formula  symmetry  case  functional  atomic volume [Å^3/atom]  experimental value
full-Heusler InCo₂Fe  -  -  DFT (PBEsol)  13  volume = 11.67 Å³/atom (diffraction)
ordered Ga₀.₈Al₀.₂P  I4̄m2  at p = 3 GPa  CHGNet 0.3.0 (machine-learned potential)  20  -
Cu₃Mo₄YO₁₂  Im3̄  -  r²SCAN+rVV10  11  -
ordered Cd₀.₂Hg₀.₈Se  I4̄  (001) biaxial strain, ε = -1.5%  r2SCAN meta-GGA  29  -
Ga₂CuFe  P4/mmm  -  DFT (PBEsol)  12  -
MnK₂Cl₄Br₂  I4/mmm  [001] axis strained uniaxially by +2.4%  N12  28  -
Pt₃V₂  Immm  at p = 1.5 GPa  PET-OMAD-S (machine-learned potential)  14  -
Al₂Ti₅C₃  R3̄m  [112̄0] axis strained uniaxially by -1%  DFT (PBEsol)  13  -
ordered Sn₀.₅Ge₃.₅C  I4̄m2  [100] axis strained uniaxially by +1.5%  GFN1-xTB (tight binding)  20  -
Cu₂LuO₄  I4₁/a  [001] axis strained uniaxially by -1%  SevenNet-l3i5 (machine-learned potential)  11  -
HgCu₂GeS₄  Ama2  -  DFT (PBEsol)  20  HgCu2GeS4 (I-42m): volume = 19.84 Å³/atom (diffraction)
ZnCdSSe  P6₃mc  (101̄0) biaxial strain, ε = +1%  Stillinger-Weber (force field)  24  -
beta-WB  Cmcm  (001) biaxial strain, ε = +2.4%  DFT (PBEsol)  11  unstrained WB (I41/amd): volume = 10.27 Å³/atom (diffraction)
V7Co  Im-3m  -  r2SCAN meta-GGA  13  -
In₄SnSe₇  P3̄m1  -  r²SCAN+rVV10  26  -
TaNb5C6  R32  -  r2SCAN meta-GGA  13  -